First-principles data

r²SCAN+U run on MnSbO(BO3) (space group No. 62) finished: G = 35 GPa, E = 89 GPa
DFT (r2SCAN) run on NaAgFe2S4 (space group I-4) finished: G = 14 GPa, E = 38 GPa
DFT (r2SCAN) run on Zr2TiMo5N3 (space group No. 123) finished: G = 147 GPa, E = 374 GPa
DFT (r2SCAN) run on Fe16Al6GeO32 (space group No. 1) finished: G = 80 GPa, E = 213 GPa
DFT (r2SCAN) run on Mn4H3 (space group No. 111) finished: G = 50 GPa, E = 124 GPa
DFT (r2SCAN) run on Ti3Cr2Ga3O (space group No. 193) finished: G = 111 GPa, E = 261 GPa
DFT (r2SCAN) run on TaNb2 (space group No. 139) finished: G = 41 GPa, E = 114 GPa
DFT (r2SCAN) run on NiPd2Ag (space group P4/mmm) finished: G = 54 GPa, E = 144 GPa
DFT (r2SCAN) run on Fe4Pd3Pt9 (space group No. 160) finished: G = 90 GPa, E = 239 GPa
DFT (r2SCAN) run on YPdPt6Al4 (space group I-4m2) finished: G = 55 GPa, E = 151 GPa
r²SCAN+U+rVV10 run on Cu3Cr2F17 (space group No. 12) finished: G = 31 GPa, E = 74 GPa
r²SCAN+U run on Cu5FeRh6O13 (space group No. 187) finished: G = 48 GPa, E = 134 GPa
r²SCAN+U run on iron(II) molybdate (space group No. 65) finished: G = 106 GPa, E = 274 GPa
r²SCAN+rVV10 run on BiMgVO5 (space group No. 14) finished: G = 45 GPa, E = 114 GPa
r²SCAN+rVV10 run on Sr3Pm3TlSnN2 (space group No. 166) finished: G = 50 GPa, E = 119 GPa
DFT (r2SCAN) run on NbFe2 (space group No. 227) finished: G = 90 GPa, E = 231 GPa
r²SCAN+U run on FeGeVO5 (space group C2/c) finished: G = 58 GPa, E = 155 GPa
DFT (r2SCAN) run on spinel MgTi2S4 finished: G = 29 GPa, E = 77 GPa
DFT (r2SCAN) run on NiIr (space group R-3m) finished: G = 146 GPa, E = 371 GPa
DFT (r2SCAN) run on Ta3Be16C10 (space group P4/mmm) finished: G = 211 GPa, E = 485 GPa
DFT (r2SCAN) run on Co3Pd5 (space group No. 123) finished: G = 65 GPa, E = 175 GPa
DFT (PBEsol) run on Fe4GaAl3 (space group Im-3m) finished: G = 105 GPa, E = 267 GPa
DFT (r2SCAN) run on BeSc3C2F3 (space group No. 186) finished: G = 70 GPa, E = 168 GPa
DFT (r2SCAN) run on TiV2C2 (space group No. 71) finished: G = 149 GPa, E = 363 GPa
r²SCAN+rVV10 run on RbNaHfTeO6 (space group No. 216) finished: G = 117 GPa, E = 289 GPa
DFT (r2SCAN) run on rhombohedral Y2Fe17N3 (space group No. 166) finished: G = 88 GPa, E = 221 GPa
DFT (r2SCAN) run on Y3HfPt4PbBi3 (space group No. 215) finished: G = 49 GPa, E = 127 GPa
DFT (r2SCAN) run on Ta2B2C (space group P-6m2) finished: G = 249.2 GPa, E = 595 GPa
DFT (r2SCAN) run on YZrO2N (space group Ibca) finished: G = 77 GPa, E = 201 GPa
r²SCAN+rVV10 run on ordered Mg0.4Cd0.6S (space group No. 44) finished: G = 18 GPa, E = 49 GPa
r²SCAN+rVV10 run on HgReCl6 (space group No. 151) finished: G = 6 GPa, E = 17 GPa
DFT (r2SCAN) run on Cu2MnAl Heusler alloy (space group No. 225) finished: G = 54 GPa, E = 142 GPa; vs experiment: shear modulus 50.9 GPa (300 K, Hill average of the elastic constants measured by Michelutti et al.), Young's modulus 132.2 GPa (300 K, Hill average of the elastic constants measured by Michelutti et al.)